{"formula": "GaInSc4N6", "sg": "P2/m", "xc": "LMBJ", "hole eff. mass (directional harmonic avg.) [m_e]": 0.481}
{"formula": "PdAuO2", "sg": "P63/mmc", "xc": "MS2", "remark": "doubtful: it includes the strain energy of another functional's geometry", "formation enthalpy [eV atom⁻¹]": 0.3}
{"formula": "KO2Cl", "sg": "C2/c", "xc": "DFT-r2SCAN", "remark": "without LO-TO splitting", "maximum zone-center phonon frequency (no LO-TO splitting) [cm⁻¹]": 854}
{"formula": "GaIr2Y2", "sg": "Immm", "xc": "DFT-HSE06", "formation enthalpy [eV atom⁻¹]": -1.0}
{"formula": "Pd2ZrAg", "sg": "P4/mmm", "case": "lattice fixed to that of MgZrPd2", "xc": "DFT-HSE06", "N(E) within ~0.2 eV of E_F [states/eV per atom]": 0.480, "average Fermi velocity [10⁵ m/s]": 5.348}
{"formula": "MgScTa", "sg": "I4mm", "case": "on the lattice of MgScZr", "xc": "LAK", "N(E) within ~0.2 eV of E_F [states/eV per atom]": 0.795, "average Fermi velocity [10⁵ m/s]": 3.413}
{"formula": "NiIn5", "sg": "P4/mmm", "xc": "DFT (LDA)", "theoretical energy gap [eV]": 0.0}
{"formula": "Ba4CaSe3S2", "sg": "Cm", "case": "lattice fixed to that of CaPb4Se3S2", "xc": "DFT-HSE06", "theoretical energy gap [eV]": 2.4}
{"formula": "SnRh6Sb", "sg": "Fm-3m", "xc": "PET-OMat-S (machine-learned potential)", "longitudinal acoustic velocity (polycrystalline average) [km/s]": 5.186, "isotropic aggregate V_S [km/s]": 2.767, "Debye temperature (elastic) [K]": 369.1}
{"formula": "SrZnSi2N4", "sg": "I-4", "xc": "MS1", "m_e* [m_e]": 0.33}
{"formula": "Ag2Cu3Al2", "sg": "C2/m", "xc": "BEEF-vdW", "N(E) within ~0.4 eV of E_F [states/eV per atom]": 0.263}
{"formula": "Rb4HCl3", "sg": "Cmmm", "case": "P = 4 GPa", "xc": "DFT-PBEsol", "theoretical energy gap [eV]": 3.9}
{"formula": "rhombohedral BaTiO3", "sg": "R3m", "lab value": "BaTiO3 (P4mm): band gap 3.55 eV (polycrystal, optical band gap)", "xc": "DFT (LDA)", "theoretical energy gap [eV]": 2.2}
{"formula": "InLa2CaN", "sg": "P4/mmm", "case": "lattice fixed to that of SrLa2InN", "xc": "LDA (VWN)", "N(E) within ~0.2 eV of E_F [states/eV per atom]": 0.533}
{"formula": "Nb3B4", "sg": "Immm", "lab value": "volume 10.97 Å³/atom (diffraction)", "xc": "SevenNet-l3i5 (machine-learned potential)", "V/N [Å3/atom]": 11}
{"formula": "Nb2Ta2CN", "sg": "P-3m1", "xc": "DFT-r2SCAN", "ρλ figure of merit for c-axis transport [10⁻¹⁶ Ω m²]": 10.13}
{"formula": "Ga7P5As2", "sg": "R3m", "xc": "DFT-r2SCAN", "formation enthalpy [eV atom⁻¹]": -0.5}
{"formula": "C2INO", "sg": "P-1", "case": "P = 8 GPa", "xc": "r2SCAN+D3(BJ)", "V/N [Å3/atom]": 15}
{"formula": "KNaBa2Br6", "sg": "R3", "case": "-1.5% biaxial strain in the (0001) plane", "xc": "DFT-r2SCAN", "strain energy [meV atom⁻¹]": 1.182, "average in-plane stress (tensile positive) [GPa]": -0.316}
{"formula": "Pt4SSe7", "sg": "P3m1", "xc": "optB86b-vdW", "N(E) within ~0.4 eV of E_F [states/eV per atom]": 0.243}
{"formula": "Al7N3Sb4", "sg": "R3", "xc": "rSCAN", "m_e* [m_e]": 0.44}
{"formula": "InPbCsCl6", "sg": "P312", "case": "-1.6% axial strain in the [11-20] direction", "xc": "DFT-HSE06", "remark": "doubtful: two programs disagree under PBEsol", "c [Å]": 7.569}
{"formula": "Mg2CdZnS4", "sg": "Amm2", "xc": "DFT-HSE06", "theoretical energy gap [eV]": 3.3}
{"formula": "AgAuBr2Cl2", "sg": "P-1", "case": "-3% biaxial strain in the (001) plane", "xc": "PET-MAD-S 1.6+D3(BJ) (machine-learned potential)", "remark": "without LO-TO splitting", "maximum zone-center phonon frequency (no LO-TO splitting) [cm⁻¹]": 335}
{"formula": "GaLi3Ca2", "sg": "Cm", "case": "lattice fixed to that of Ca2Au3Ga", "xc": "DFT-r2SCAN", "N(E) within ~0.2 eV of E_F [states/eV per atom]": 0.612, "unscreened plasma energy averaged over polarisation directions [eV]": 3.076, "ρ × λ (directional average) [10⁻¹⁶ Ω m²]": 20.08}
{"formula": "InTa8", "sg": "I4/mmm", "case": "lattice fixed to that of Ta8Al", "xc": "DFT-PBEsol", "lowest optical phonon frequency at Γ (imaginary shown as negative) [cm⁻¹]": 74.18}
{"formula": "SnPb7Se8", "sg": "Fm-3m", "xc": "DFT-r2SCAN", "lowest optical phonon frequency at Γ (imaginary shown as negative) [cm⁻¹]": -42.73}
{"formula": "ScGeTe3", "sg": "P-31m", "xc": "rev-vdW-DF2", "lowest optical phonon frequency at Γ (imaginary shown as negative) [cm⁻¹]": 59.15}
{"formula": "tetragonal SiS2", "sg": "I-42d", "lab value": "volume 21.34 Å³/atom (diffraction)", "xc": "DFT-PBEsol", "V/N [Å3/atom]": 22}
{"formula": "GaAu2MgCa", "sg": "F222", "xc": "optB88-vdW", "N(E) within ~0.4 eV of E_F [states/eV per atom]": 0.451}
{"formula": "gamma-CuBr", "case": "P = 2 GPa", "lab value": "CuBr (zincblende, F-43m) at ambient pressure: band gap 3.0 eV (direct, approximate)", "xc": "AM05", "theoretical minimum direct band gap [eV]": 0.537}
{"formula": "Nb2TiSi2C5", "sg": "R3m", "xc": "PET-OMat-S (machine-learned potential)", "bulk modulus [GPa]": 180}